r2SCAN+D3(BJ) predicts that hexagonal Y₃RhAgPdGa₃ [#174] (under uniaxial strain of -0.75% in the [11-20] direction) has a near-Fermi-level density of states (DOS, window half-width ≈ 0.2 eV) of 0.757 states/eV per atom, a strain energy of 0.222 meV per atom and an applied uniaxial stress (σ > 0 for tension) of -0.538 GPa.
HSE gives orthorhombic ScHfAu₄Si₂ [#38] an atomic volume of 17.5 Å3/atom.
SevenNet-0 (machine-learned potential) gives hexagonal CuCNSe [#186] (remark: without LO-TO splitting) a highest Γ-point phonon frequency of 2146 cm-1.
r²SCAN gives CdSe [P42/mnm] (+4.5% biaxial strain in the (100) plane, other dimensions held) an avg. in-plane stress (+ = tension) of 4.124 GPa.
r²SCAN predicts that orthorhombic Cd₃HgS₄ [#38] (ε_biax = -0.75% in the (010) plane) has a hole conductivity effective mass (directional harmonic mean) of 0.314 m_0, a median ħω of optical transitions of 5.636 eV, a strain energy of 0.840 meV per atom and an avg. in-plane stress (+ = tension) of -0.589 GPa.
r²SCAN predicts that rhombohedral BiWN₃ [#161] has a density of 10.93 g/cm3, an average distance from each atom to its closest neighbor of 1.981 Å, a lattice parameter along the a axis of 5.657 Å, a c-axis length of 14.30 Å and a ⟨dNN⟩ (Bi site, 6-fold coordination) of 2.476 Å.
GGA-PBEsol predicts that cubic Mg₆Si₂NF [#225] has an atomic volume of 15.5 Å3/atom.
optPBE-vdW gives monoclinic NaCN [#9] (external pressure of 0.5 GPa) a CBM effective mass of 0.98 m_0.
GGA-PBEsol gives cubic La₆In₂C [#225] (external pressure of 6 GPa) an atomic volume of 25.5 Å3/atom.
GGA-PBEsol gives monoclinic SiGe₂N₄ [#11] a CBM effective mass of 0.34 m_0.
r²SCAN predicts that tetragonal Mg₂Y₃ [#123] (external pressure of 1.5 GPa) has a computed bandgap energy of 0.00 eV.
PET-OMAD-S (machine-learned potential) gives monoclinic Ag₂Ta₂Se₅S [#8] (under uniaxial strain of +1% in the [010] direction) an atomic volume of 20.2 Å3/atom.
HSE gives CaCdMg4Cu4 [P-1] a near-Fermi-level density of states (DOS, window half-width ≈ 0.2 eV) of 0.369 states/eV per atom.
r²SCAN gives tetragonal K₂HgSiSe₄ [#121] a bulk modulus B of 25 GPa.
MS0 gives cubic Si [#206] (under uniaxial strain of +3.6% in the [001] direction) an atomic volume of 18.7 Å3/atom. As measured, unstrained Si (Ia-3) has a volume of 18.26 Å³/atom (diffraction).
r²SCAN predicts that tetragonal Sc₃Ga₂N₅ [#119] has a bulk modulus B of 163 GPa.
PET-MAD-S 1.6 (machine-learned potential) predicts that trigonal RaAs₂O₆ [#162] (under uniaxial strain of +1.6% in the [1-100] direction) has a strain energy of 1.880 meV per atom and an applied uniaxial stress (σ > 0 for tension) of 2.703 GPa.
MS-PBEl predicts that cubic CrNi₂Al [#221] (remark: not the ground state) has a near-Fermi-level density of states (DOS, window half-width ≈ 0.4 eV) of 0.785 states/eV per atom, a spin polarisation near the Fermi level of 10.31 % and a maximum local spin moment of 2.545 Bohr magnetons.
PET-OMAD-S (machine-learned potential) predicts that hexagonal CaPt₆B₂ [#191] has a c44 of 10.40 GPa and an isotropic Poisson ratio (VRH) of 0.398.
r²SCAN predicts that orthorhombic Ag₂InSbSe₄ [#39] (remark: doubtful) has a hole conductivity effective mass (directional harmonic mean) of 1.050 m_0.
SevenNet-0 (machine-learned potential) predicts that orthorhombic Ta₂SnSe₄ [#44] (ε_biax = +1.2% in the (100) plane) has an atomic volume of 24.8 Å3/atom.
PET-OMat-S (machine-learned potential) gives hexagonal CoAl₃ [#194] (under uniaxial strain of +1.5% in the [0001] direction) a strain energy of 2.136 meV per atom and an applied uniaxial stress (σ > 0 for tension) of 3.163 GPa.
GGA-PBEsol gives orthorhombic Rb₂PbS₂ [#72] a hole conductivity effective mass (directional harmonic mean) of 2.753 m_0.
r2SCAN+D3(BJ) predicts that trigonal SnW₂O₈ [#164] has a hole conductivity effective mass (directional harmonic mean) of 2.994 m_0.